Computed values

Formula & Symmetry & Functional & E$_g$^HSE06 [eV] & observed \\
\hline
perovskite lanthanum titanium trioxide & Pnma & HSE & 1.72 & band gap = 0.2 eV (300 K, optical conductivity) \\